Calculated properties

CoCa₂O₃ (space group No. 71) by DFT-HSE06 → calculated bandgap energy 2.50 eV
Lu2ZnSb (space group Amm2) by HISS+SOC → calculated bandgap energy 0.00 eV
Cd2As3P (space group C2) by B1WC → calculated bandgap energy 1.15 eV
Zn₂BeCdO₄ (space group No. 121) by QSGW → calculated bandgap energy 3.97 eV
GaSc₄YN₆ (space group No. 47) by DFT-HSE06 → calculated bandgap energy 1.28 eV
4H-Ge (space group No. 194), starting from the P63/mmc structure by DFT-HSE06 → calculated bandgap energy 0.63 eV
AlGaIn₂O₆ (space group No. 187) by DFT-HSE06 → calculated bandgap energy 3.52 eV
MgCdSeS (space group P1) by DFT-HSE06 → calculated bandgap energy 2.44 eV
InCsBr₂ (space group No. 166) by BLYP → calculated bandgap energy 2.85 eV
AgLaOSe (space group No. 129), -1% uniaxial strain parallel to [001] by DD-RSH-CAM+SOC → calculated bandgap energy 2.47 eV
HgCd₃MgSe₅ (space group No. 160) by optB88-vdW → calculated bandgap energy 0.15 eV
Ti₂HfS₆ (space group No. 162), -1.5% isotropic strain within the (0001) plane by DFT (LDA) → calculated bandgap energy 0.00 eV
SiGe (space group P-3m1) by HLE17 → calculated bandgap energy 0.46 eV; vs experiment: Si0.5Ge0.5 (alloy, amorphous): optical gap = 1.43 eV (film, hydrogenated a-Si,Ge:H, about 50 at.% Ge, magnetron sputtered, Tauc plot)
SrRhSi6 (space group P4/mmm) by DFT-HSE06 → calculated bandgap energy 0.00 eV
Al₃CuNiPt (space group No. 156), +2.4% uniaxial strain parallel to [1-100] by DFT-PBEsol → calculated bandgap energy 0.00 eV
AlIn₂Hf₃ (space group No. 123) by HSEsol → calculated bandgap energy 0.00 eV
antifluorite SnCa₂ by DFT-PBEsol → calculated bandgap energy 0.61 eV; vs experiment: SnCa2 (Pnma): band gap = 0.9 eV (298 K)
ZnCd₃S₃Te (space group No. 6), -1% isotropic strain within the (010) plane by DD-r2SCANH → calculated bandgap energy 2.31 eV
In5Ni (space group P4/mmm), on the lattice of Mg5Ni by DFT-PBEsol → calculated bandgap energy 0.00 eV
Rh₅Ti (space group No. 65), -2% uniaxial strain parallel to [001] by DFT-HSE06 → calculated bandgap energy 0.00 eV
Al₂YSr (space group No. 38), in the unit cell of SrCaAl₂ by DFT-HSE06 → calculated bandgap energy 0.00 eV
Cs₂O (space group No. 136) by ωB97X → calculated bandgap energy 5.09 eV; vs experiment: Cs2O (R-3m): band gap = 2.0 eV (n-type)
Hg₄CdTe₅ (space group No. 82) by DFT-PBEsol → calculated bandgap energy 0.00 eV; vs experiment: Hg4CdTe5 (alloy, F-43m): band gap = 0.15 eV (295 K, standard empirical value)
As (space group No. 64) by HSE06+D3(BJ) → calculated bandgap energy 0.30 eV; vs experiment: band gap = 0.29 eV (quoted from a scanning tunnelling study)
YCo2NiB (space group P4/mmm) by HISS → calculated bandgap energy 0.00 eV
Sn₃CdCaO₈ (space group No. 8), in the unit cell of SrCaSn₃O₈ by DFT-HSE06 → calculated bandgap energy 3.33 eV
BaBi2O4 (space group R-3m) by evGW0@r2SCAN → calculated bandgap energy 3.39 eV
In₂Sr₂O₅ (space group No. 123) by SCAN+rVV10 → calculated bandgap energy 0.67 eV
Ag₆AsPS₈ (space group No. 6), -2.4% [100] uniaxial strain, lateral dimensions fixed by DFT-PBEsol → calculated bandgap energy 0.69 eV
LuCsSeTe (space group No. 160) by DFT-HSE06 → calculated bandgap energy 2.22 eV
Heusler AlNi₂Hf by DFT-HSE06 → calculated bandgap energy 0.00 eV; vs experiment: band gap = 0 eV (a metal, no gap)
AuPd₂Zr (space group No. 139), at a pressure of 20 GPa by DFT-HSE06 → calculated bandgap energy 0.00 eV